With PET-OMAD-S (machine-learned potential), we obtain for Sb replacing Ta (SbTa) in trigonal tantalum disilicide (P3112) (1/9 substitution) a ΔE_sub of 5.35 eV. Calculations on a (110) slab of tetragonal dysprosium vanadate (I41/amd) (7.6 Å slab) with DFT (PBEsol) yield an ionization potential (IP) of 5.84 eV. Calculations on a neutral vacant Ta site (VTa) (site 2 of 3) in monoclinic Ta3Si5C8 (Pm) (supercell size: 32 atoms) with BEEF-vdW yield a density of states N(E) averaged over approximately EF ± 0.4 eV of 0.205 states/eV per atom. Calculations on a 2D slab of orthorhombic MoSSe (Pnnm) (1L) with DFT (LDA) yield an ionization potential (IP) of 5.83 eV. With r2SCAN+SOC, we obtain for a (110) slab of monoclinic Sc2CrF8 (C2/m) (5.1 Å slab) a highest spin magnetic moment among all atomic sites of 3.741 μ_B and a maximum magnitude of the site-projected orbital moment of 0.028 μ_B. With r2SCAN+D3(BJ), we obtain for a (10-10) slab of hexagonal Zr2TiN (P63/mmc) (11.0 Å slab) a surface formation energy of 2.50 J/m2. Calculations on Cl replacing F (ClF) in alpha-cristobalite-type beryllium fluoride (1/16 substitution) with mBEEF (remark: doubtful: it includes the strain energy of another functional's geometry) yield a ΔE_sub of 2.87 eV. With MACE-MPA-0 (machine-learned potential), we obtain for rhombohedral ordered Ta0.75Nb0.25S2 (R-3m) (remark: doubtful: it includes the strain energy of another functional's geometry) an E_f of -1.02 eV/atom. Calculations on orthorhombic NaCoF3 (Pnma) with DFT (PBEsol) (remark: not the ground state) yield a mean atomic volume of 11.6 Å³ per atom. Measurements on NaCoF3 (Pnma) find a volume of 11.83 Å³/atom (293 K, diffraction). With AM05, we obtain for ScCrO4 (Cmcm) a density of states N(E) averaged over approximately EF ± 0.4 eV of 0.403 states/eV per atom, a spin polarisation near the Fermi level of 90.03 % and a highest spin magnetic moment among all atomic sites of 0.826 μ_B. Calculations on a (110) slab of monoclinic ZnGa4Al5 (P2/m) (8.1 Å slab) with HSEsol (remark: doubtful) yield a density of states N(E) averaged over approximately EF ± 0.2 eV of 0.341 states/eV per atom. Calculations on Ti3Fe3AsP2 (P-62m) with DFT (r2SCAN) yield an E_f of -0.80 eV/atom. With r2SCAN+rVV10, we obtain for P replacing S (PS) (site 1 of 4) in triclinic SnMoS2Se2 (P1) (1/12 substitution) a density of states N(E) averaged over approximately EF ± 0.4 eV of 0.285 states/eV per atom. Calculations on a neutral Pt vacancy (site 1 of 3) in TiPt3SSe7 (Cm) (24-atom cell, from the pure elements) with DFT (LDA) (remark: doubtful: it includes the strain energy of another functional's geometry) yield an energy of formation of 2.94 eV. With DFT (LDA), we obtain for a (001) slab of orthorhombic K2Pd3Te4 (Fmmm) (13.5 Å slab) a CBM depth below vacuum of 3.30 eV. With TM, we obtain for HfCo4Ga3 (P4/mmm) a mean atomic volume of 12.3 Å³ per atom. Calculations on trigonal FeCo3Ni8 (P-31m) with PET-OMat-S (machine-learned potential) yield an incompressibility of 183 GPa. Calculations on S replacing O (SO) (next to 3 Hf and 3 Zr) in rhombohedral ordered Hf0.75Zr2.25O (R32) (1/8 substitution) with vdW-DF2 (remark: doubtful: it includes the strain energy of another functional's geometry) yield a ΔE_sub of 3.59 eV. With vdW-DF3-opt2, we obtain for S replacing Se (SSe) (4-fold site) in tetragonal sodium tetraselenide (I-42d) (1/32 substitution) (remark: doubtful: it includes the strain energy of another functional's geometry) a ΔE_sub of -0.20 eV. With DFT (r2SCAN), we obtain for a neutral Sb-on-P antisite (next to 2 Al and 2 Ga) in Ga3AlP2Sb2 (Pmm2) (32-atom cell) a mean radial displacement of the defect's first coordination shell (positive outward) of 0.198 Å and a maximum change in position of a host atom of 0.205 Å. Calculations on orthorhombic ZrSnTe4 (Imma) with hybrid DFT (HSE06) yield a density of states N(E) averaged over approximately EF ± 0.4 eV of 0.324 states/eV per atom. Calculations on Pt4NiAg (P4/mmm) with r2SCAN+rVV10 (remark: doubtful: it includes the strain energy of another functional's geometry) yield an E_f of -0.06 eV/atom. Calculations on a (11-20) slab of trigonal LaScNi2Si2 (P-3m1) (8.2 Å slab) with HISS (remark: doubtful: it includes the strain energy of another functional's geometry) yield a surface formation energy of 1.65 J/m2. With vdW-DF2, we obtain for orthorhombic Fr4HfTe4 (Fmm2) a computed electronic band gap of 1.87 eV.